Calculated properties

Calculations on trigonal RbMgPuBr6 (P-31c) with r2SCAN+U yield a volume of 38 Å³ per atom.

With r2SCAN+U+rVV10, we obtain for Bi2MnBr8 (C2/m) a volume of 30 Å³ per atom.

Calculations on Mo3PtGaN (P213) with DFT (r2SCAN) yield a volume of 13 Å³ per atom.

With r2SCAN+rVV10, we obtain for C18H32CdN6O6S2 (P-1) a volume of 9 Å³ per atom.

Calculations on monoclinic Cm(OH)2Cl (P2_1/m) with DFT (r2SCAN) yield a volume of 12 Å³ per atom.

Calculations on cubic Ba2Si (Fm-3m) with DFT (r2SCAN) yield a volume of 43 Å³ per atom.

With DFT (r2SCAN), we obtain for tetragonal TiAu4Zn3 (P4/mmm) a volume of 16 Å³ per atom.

With DFT (r2SCAN), we obtain for tetragonal YHgIn2 (P4/mmm) a volume of 24 Å³ per atom.

With DFT (r2SCAN), we obtain for TaFeNiRu (Pmmm) a volume of 13 Å³ per atom.

Calculations on orthorhombic EuNb8O14 (Pbam) with DFT (r2SCAN) yield a volume of 12 Å³ per atom.

With DFT (r2SCAN), we obtain for monoclinic LiCa2RuO6 (P2_1/c) a volume of 11 Å³ per atom.

Calculations on WC-type HfS (P-6m2) with DFT (r2SCAN) yield a volume of 17 Å³ per atom.

With r2SCAN+U, we obtain for monoclinic Mg2NiTa2O8 (C2/c) a volume of 11 Å³ per atom.

With DFT (r2SCAN), we obtain for monoclinic Ca4Pd4Si3 (C2/c) a volume of 20 Å³ per atom.

Calculations on monoclinic Sc8PdGa2 (C2/m) with DFT (r2SCAN) yield a volume of 22 Å³ per atom.

With DFT (r2SCAN), we obtain for monoclinic MgAu6Ge2 (C2/m) a volume of 19 Å³ per atom.

Calculations on monoclinic C17H11IN6 (Cc) with r2SCAN+rVV10 yield a volume of 12 Å³ per atom.

Calculations on tetragonal ThNi2Ge2 (I4/mmm) with DFT (r2SCAN) yield a volume of 17 Å³ per atom.

Calculations on double perovskite Ba2EuNbO6 (Fm-3m) with DFT (r2SCAN) yield a volume of 16 Å³ per atom.

Calculations on rhombohedral Y8CSe3S3 (R-3m) with DFT (r2SCAN) yield a volume of 23 Å³ per atom.

With DFT (r2SCAN), we obtain for orthorhombic Ba3Pd3In (Cmcm) a volume of 29 Å³ per atom.

Calculations on Cr2GeN (Cmcm) with DFT (r2SCAN) yield a volume of 12 Å³ per atom.

Calculations on monoclinic KCuPO4 (P2_1) with r2SCAN+U yield a volume of 14 Å³ per atom. Experiment gives it a volume of 14.19 Å³/atom (diffraction).

Calculations on Pr2Pt3Si5 (Ibam) with DFT (r2SCAN) yield a volume of 18 Å³ per atom.